Computed values

PBEsol gives α-MgSO4 a V/N of 11.8 Å^3/atom. Experimentally, it has a volume of 11.03 Å³/atom (300 K, diffraction).
PBEsol predicts that a freestanding sheet of platinum palladium sulfide (PtPdS4) has a cell length a of 3.520 Å, a b of 6.091 Å and a vertical distance between the top and bottom atoms of 2.447 Å.
r2SCAN gives a (100)-oriented surface of tetragonal hafnium cobalt nickel silicide (HfCoNiSi2) (I-4m2) (5.6 Å thick film) a magnetic moment per atom of 0.28 Bohr magnetons per atom.
PBE gives a (11-20)-oriented surface of rhombohedral ordered InP0.5As0.5 (R3m) (10.7 Å thick film) an ionization potential (IP) of 5.01 eV.
optB88-vdW predicts that ZrSnS4 (P2/m) has a formation energy of -1.10 eV per atom.
r2SCAN+SOC predicts that a (10-10)-oriented surface of trigonal titanium molybdenum nitride (TiMoN2) (P-3m1) (9.8 Å thick film) has an electron work function of 4.19 eV.
MACE-MPA-0 (machine-learned potential) gives tetragonal hafnium titanium niobium oxide (Hf2TiNbO8) (I-4m2) (remark: doubtful: the cell and its end members may not have kept one structure) an enthalpy of mixing ΔH_mix from the I41/amd end members HfNbO4 and HfTiO4 of -28.65 meV atom⁻¹.
PBEsol predicts that neutral antisite Al on the Bi sublattice (site 2 of 2) in rhombohedral bismuth iron aluminum oxide (Bi2FeAlO6) (R3) (40-atom supercell) (remark: not the ground state) has a theoretical largest E_g near the Fermi energy of 0.706 eV and a theoretical highest occupied to lowest unoccupied eigenvalue gap of 0.706 eV.
rev-vdW-DF2 gives a freestanding sheet of orthorhombic tin oxide (SnO) (Pmn2_1) (1-layer) an ionization potential (IP) of 5.59 eV. In the lab, SnO (P4/nmm) shows an ionisation energy of 4.65 eV (film, p-type, measured in air, photoelectron spectroscopy in air).
LDA predicts that rhombohedral potassium rubidium tin oxide (KRbSn2O3) (R-3m) has a Debye temperature from elastic constants of 275.8 K.
TPSS predicts that As replacing P (site 3 of 3) in tetragonal strontium copper phosphide (Sr2Cu6P5) (I4/mmm) (x_As = 20%) has a DOS within ~0.4 eV of E_F of 0.240 states/eV per atom.
r2SCAN gives Bi replacing Sn (site 1 of 3) in monoclinic ordered Sn0.375Si0.125Ge0.5 (Cm) (1-in-12 replacement) (remark: doubtful: it includes the strain energy of another functional's geometry) an energy of substitution of 0.67 eV.
PBEsol predicts that a slab cut parallel to the (110) plane of tungsten silicide (WSi2) (thickness t ≈ 11 Å) has a DOS within ~0.2 eV of E_F of 0.474 states/eV per atom.
rSCAN gives a neutral Nb monovacancy (6-fold site) in tetragonal intermetallic Nb3Ga2 (P4/mbm) (30-atom simulation cell, Ga-rich chemical potentials) (remark: doubtful: it includes the strain energy of another functional's geometry) an E_f of 2.63 eV.
PBEsol gives a (11-20)-oriented surface of trigonal Cd2PCl (P3m1) (6.5 Å thick film) a theoretical energy band gap of 1.17 eV.
vdW-DF-C09 gives neutral antisite Ga on the Te sublattice in a sheet of Ga4TeSeS2 (vs. pure elements, 32 atoms/cell) (remark: doubtful: it includes the strain energy of another functional's geometry) an E_f of 1.89 eV.